First-principles data

At the PBEsol level, hexagonal NbCu2 (P6/mmm) shows a calculated E_g of 0.0 eV.
At the LDA level, orthorhombic W4NbMoGe4Si8 (Amm2) shows a D(E) averaged from about 0.4 eV below to about 0.4 eV above E_F of 0.244 states/eV per atom.
According to r2SCAN, hexagonal Hf3O (P6_322) has an average volume per atom of 17 Å^3/atom.
At the HSE06 level, the (10-10) trigonal ScHf2N3 surface (P-3m1) (film thickness 11.0 Å) shows an E_vac − E_F of 4.2 eV.
According to PBEsol+DMFT, cubic VMnFeGa (F-43m) has a highest long-lived on-site d-electron moment in the paramagnetic (PM) phase of 0.697 μ_B and a maximum instantaneous local moment of a d shell of 2.042 μ_B.
At the HSE03 level, the neutral thorium self-interstitial (Th_i) in monoclinic Rb2ThSnS4 (P2/m) (supercell of 32 atoms) shows a calculated widest DOS gap near the Fermi level E_F of 1.088 eV and a calculated ε(lowest unoccupied) − ε(highest occupied) of 1.088 eV.
According to r2SCAN, a sheet of Ta2W3S10 (Cm) (1 layer) has a D(E) averaged from about 0.2 eV below to about 0.2 eV above E_F of 0.301 states/eV per atom.
According to BEEF-vdW, zinc replacing copper (ZnCu) in tetragonal CuHg2BSe4 (I-4) (sublattice concentration 1/5) has an energy of substitution of -0.5 eV.
According to HSE06, lead replacing bismuth (PbBi) (site 2 of 2) in triclinic barium bismuthate (P-1) (sublattice concentration 1/6) (remark: doubtful: the cell isn't fully relaxed) has an energy of substitution of 0.8 eV.
At the PBEsol+DMFT level, the (111) cubic Rh3Ga surface (Pm-3m) (film thickness 13.1 Å) shows a highest long-lived on-site d-electron moment in the paramagnetic (PM) phase of 0.192 μ_B, a maximum instantaneous local moment of a d shell of 1.274 μ_B and a m*/m_band of 1.227.
At the PBEsol level, the (001) triclinic AuGaTe3 surface (P-1) (film thickness 12.5 Å) shows a surface energy σ of 0.3 J/m2.
At the vdW-DF2 level, trigonal Mg3Cd2Zn3O8 (P3m1) shows a calculated widest DOS gap near the Fermi level E_F of 0.761 eV and a calculated ε(lowest unoccupied) − ε(highest occupied) of 0.761 eV.
At the r2SCAN+rVV10 level, the (110) tetragonal Pd2NiAu surface (P4/mmm) (film thickness 5.9 Å) shows a D(E) averaged from about 0.2 eV below to about 0.2 eV above E_F of 0.557 states/eV per atom, a spin polarization ratio near the Fermi energy of -58.33 % and a largest local magnetic moment (spin contribution) of 1.314 μ_B.
Experiment gives Ca4Bi6O13 (Amm2) a = 7.206 Å (X-ray diffraction, on the paper's own axes). At the r2SCAN level, orthorhombic Ca4Bi6O13 (Amm2) shows a unit-cell parameter a of 7.225 angstrom, a cell length b of 17.48 angstrom and a unit-cell edge length c of 5.936 angstrom.
At the HSE06 level, the (010) orthorhombic GaAl3BAs5 surface (Imm2) (film thickness 7.7 Å) shows an ionisation energy of 5.4 eV.
According to HSE06, the (101) surface of NbW5Mo4 (P4/mmm) (12.4 Å film) has an E_vac − E_F of 3.9 eV.